Simulation summary

Task: estimate the PBE result for a neutral Ge antisite on the Si site (site 2 of 5) in ordered TiSi0.875Ge0.125 [P2/m, #10] (32-atom cell).
Answer: average DOS within approximately ±0.4 eV of the Fermi level 0.623 states/eV per atom

Task: estimate the PBE result for Ni7Si4 [P-6m2, #187] (remark: doubtful: the average over energy may be far from the value at the Fermi level itself, and can even change the other way).
Answer: average DOS within approximately ±0.4 eV of the Fermi level 0.504 states/eV per atom

Q: What does PET-MAD-S 1.6 (machine-learned potential) give for SnHfC2 [Cm, #8]?
A: The Θ_D (elastic) is 345.1 K.

Task: estimate the AM05 result for Cd3ZnTe2Se2 [Amm2].
Answer: volume 29.6 Å³/atom

Task: estimate the PET-OMat-S (machine-learned potential) result for ordered SnSi1.5Ge1.5C [Cm, #8].
Answer: lowest optical-branch frequency at the BZ center (negative for an imaginary mode) 64.31 1/cm

Task: estimate the PBE result for a substitutional C impurity at the As site in a sheet of boron arsenide (BAs) (1 in 16) (remark: doubtful).
Answer: total spin magnetic moment of the cell 0.000 Bohr magnetons and largest on-site spin moment 0.000 Bohr magnetons

Q: What does PBE give for PbSnZr2Ba4O12 [I4/mmm, #139]?
A: The electron effective mass m* is 0.25 m0.

Task: estimate the PBE result for Ga2PAs [P3m1].
Answer: lattice parameter along the a axis 3.964 Å, unit-cell parameter c 6.535 Å, volumetric mass density 4.580 g/cm3, average nearest-neighbor distance ⟨d_NN⟩ 2.414 Å and shortest interatomic distance 2.394 Å

Task: estimate the PBE result for a nanosheet of lead bromide (PbBr2) [Cmce, #64] (1 layer).
Answer: electron affinity (EA) 4.19 eV

Q: What does PET-OMat-S (machine-learned potential) give for a substitutional Ga impurity at the Ge site in ordered Ge0.5SiSn0.5C [P3m1, #156] (1 in 4)?
A: The substitution energy E_sub is 0.00 eV.

Task: estimate the optB86b-vdW result for a neutral Zr vacancy in B1 zirconium carbide (32-atom cell, C-rich) (remark: doubtful: it includes the strain energy of another functional's geometry).
Answer: E_f 7.26 eV

Task: estimate the HSE06@PBE result for the ordered Ga0.5Al0.5N (100) surface [Pmn21, #31] (9.5 Å film).
Answer: E_vac − E_VBM 6.77 eV

Task: estimate the PBE0@PBE result for a neutral Si-on-Ge antisite (next to 2 Ge and 2 Si) in Ge3Si [P-1] (32-atom cell).
Answer: calculated largest energy gap near the Fermi level 1.575 eV and calculated highest occupied to lowest unoccupied eigenvalue gap 1.575 eV

Q: What does r2SCAN give for CdPd6Li [P4/mmm, #123]?
A: The average DOS within approximately ±0.4 eV of the Fermi level is 0.791 states/eV per atom.

Task: estimate the r2SCAN result for the (010) surface of Pd2SiGe [Pmc21] (12.3 Å film).
Answer: work function 4.34 eV

Task: estimate the PBE result for Mn6YGe6 [P6/mmm, #191].
Answer: volumetric mass density 7.505 g/cm3, average nearest-neighbor distance ⟨d_NN⟩ 2.548 Å, lattice parameter along the a axis 5.173 Å, unit-cell parameter c 8.155 Å and mean nearest-neighbour (NN) distance of germanium for a coordination number of 6 2.575 Å
Experimentally, it has a = 5.233, c = 8.153 Å.

Task: estimate the HSE03 result for the alpha-aluminum fluoride (10-10) surface [R-3c, #167] (7.1 Å film).
Answer: calculated energy gap 8.00 eV
Measurements on bulk AlF3 (R-3c) find a band gap of 11.0 eV (approximate value).

Task: estimate the LDA result for PbCdS2 [P4/mmm].
Answer: calculated energy gap 0.00 eV

Task: estimate the PBE result for the Zr2HfN3 (10-10) surface [P-3m1, #164] (8.4 Å film).
Answer: average DOS within approximately ±0.2 eV of the Fermi level 0.506 states/eV per atom

Task: estimate the HSE06@PBE result for a sheet of Ga2TeSe [R3m] (4 layers) (remark: doubtful).
Answer: electron affinity (EA) 4.74 eV

Q: What does PBE give for the (101) surface of MoN [I4/mmm] (11.0 Å film)?
A: The work function is 4.51 eV.
In experiments on MoN (phase not stated), the work function is 5.33 eV (capacitor top electrode material).

Task: estimate the PBE result for the SnSi5 (11-20) surface [P3m1, #156] (5.9 Å film, hydrogen-capped).
Answer: calculated smallest valence-to-conduction band gap at the same k-point 1.473 eV

Q: What does r2SCAN give for the Ga3PSb2 (100) surface [Imm2, #44] (8.3 Å film)?
A: The surface energy is 0.59 J m⁻².

Task: estimate the SevenNet-l3i5 (machine-learned potential) result for HfWC [P3m1].
Answer: volume 14.2 Å³/atom